Computed values

r2SCAN meta-GGA gives a substitutional Ca impurity at the Ni site (Ca(Ni)) in rhombohedral perovskite LaNiO₃ (substitution level 1/8) a lattice constant a of 5.526 Å, a lattice constant c of 13.18 Å, a mean distance from the doped site to its 6 nearest neighbours of 2.149 Å and a change in volume per atom of 3.191 %.

PET-OMAD-S (machine-learned potential) gives the neutral In vacancy (V(In)) in In₂AsBi in P-4m2, No. 115 (32-atom supercell, elemental reference states) a formation energy of 1.43 eV.

In experiments on undoped TiO2 (rutile, P42/mnm), the band gap is 3.05 eV. r²SCAN+D3(BJ) predicts that a substitutional As impurity at the Ti site (As(Ti)) in rutile TiO₂ in P4₂/mnm, No. 136 (substitution level 1/16) has a computed widest gap near the Fermi level of 2.014 eV and a computed gap between filled and empty levels of 0.000 eV.

GAM predicts that Fr₂Se(1 1 0) surface in Fm-3m, No. 225 (11.9 Å thick film) has a surface energy of 0.16 J/m2.

PET-OMat-S (machine-learned potential) gives Ba2EuCu6Al3 in C2/m a volume of 22.1 Å³/atom.

DFT (PBEsol) predicts that a substitutional N impurity at the O site (N(O)) (site 1 of 4) in Rb₂Se₂O₇ in C2/c, No. 15 (substitution level 1/28) has a computed gap between filled and empty levels of 0.735 eV.

HSE06 hybrid DFT gives a substitutional Y impurity at the Zr site (Y(Zr)) in Rb₂ZrCl₄Br₂ in C2/m, No. 12 (substitution level 1/4) (remark: doubtful) a net spin moment of the cell of 1 μB.

optB88-vdW gives Co₂PtNi₂Al₅ in P4/mmm, No. 123 a density of states within about 0.2 eV of the Fermi level of 0.446 states/eV per atom.

DFT (PBEsol) gives a substitutional Nb impurity at the Sn site (Nb(Sn)) in IrSn₂ in Fm-3m, No. 225 (substitution level 1/16) a density of states within about 0.4 eV of the Fermi level of 0.409 states/eV per atom.

optPBE-vdW predicts that neutral antisite Nb on the Zr sublattice (Nb(Zr)) (site 3 of 3) in Zr₆NbMoC₈ in C2/m, No. 12 (48-atom supercell, elemental reference states) (remark: doubtful: it includes the strain energy of another functional's geometry) has a formation energy of 0.68 eV.

AM05 predicts that the neutral Te vacancy (V(Te)) (site 2 of 3) in a sheet of ordered Sb₂Se₀.₅Te₂.₅ (supercell size: 20 atoms) (remark: doubtful) has an electron affinity of 4.28 eV.

r2SCAN meta-GGA gives Cd₂HgSSe₂(0 1 0) surface in Cmc2₁, No. 36 (7.4 Å thick film) an electron affinity of 4.44 eV.

HSE12s+SOC predicts that InGa₃N₂As₂(11-20) surface in R3m, No. 160 (7.2 Å thick film) has a computed smallest direct gap of 1.050 eV.

DFT (PBEsol) predicts that Ce₂CoNiN in P4/mmm, No. 123 has a net magnetic moment of 0.20 μB/atom.

DFT-LDA predicts that a substitutional vanadium impurity at the W site in hexagonal WC (substitution level 1/18) has a density of states within about 0.4 eV of the Fermi level of 0.222 states/eV per atom.

r²SCAN0 gives a substitutional Sn impurity at the Tl site (Sn(Tl)) in PdTl₂F₆ in Fm-3m, No. 225 (substitution level 1/8) a computed gap between filled and empty levels of 3.681 eV, a net spin moment of the cell of 1 μB and a largest spin moment on one atom of 0.683 μB.

HSEsol gives PbCo₂F₆ in P-31m, No. 162 a computed widest gap near the Fermi level of 4.656 eV, a computed gap between filled and empty levels of 4.656 eV and a largest spin moment on one atom of 2.773 μB.

Experiment gives bulk Mn3Ge (phase not stated) a band gap of 0 eV (a metal, no gap). HSE06 hybrid DFT gives Mn₃Ge(10-11) surface in P6₃/mmc, No. 194 (12.0 Å thick film) a computed band gap of 0.00 eV.

MACE-MPA-0 (machine-learned potential) gives neutral antisite Al on the Ir sublattice (Al(Ir)) in IrCoNi₂Al₄ in I4mm, No. 107 (32-atom supercell, elemental reference states) a formation energy of 2.26 eV.

r2SCAN meta-GGA gives BeZn₂S₃(0 1 0) surface in Imm2, No. 44 (16.5 Å thick film) an electron affinity of 2.92 eV.

PBEsol+SOC predicts that VCl₃ in P-31m, No. 162 has a density of states within about 0.2 eV of the Fermi level of 1.029 states/eV per atom, a largest spin moment on one atom of 1.867 μB and a largest orbital moment on one atom, in size of 0.062 μB.

Experiment gives Mo2C (phase not stated) a work function of 4.74 eV. optB88-vdW gives Mo₂C(0 1 0) surface in Pnnm, No. 58 (5.2 Å thick film) a work function of 3.31 eV.

r2SCAN meta-GGA gives F substituting for N in La7BiSb2N2 in I4/mmm (10% F) a lattice constant a of 5.031 Å, a lattice constant c of 26.92 Å, a mean distance from the doped site to its 6 nearest neighbours of 2.652 Å and a change in volume per atom of -0.222 %.

HSEsol gives neutral antisite Ti on the Zr sublattice (Ti(Zr)) in ZrTi₃N in Pm-3m, No. 221 (supercell size: 35 atoms) a density of states within about 0.4 eV of the Fermi level of 0.739 states/eV per atom.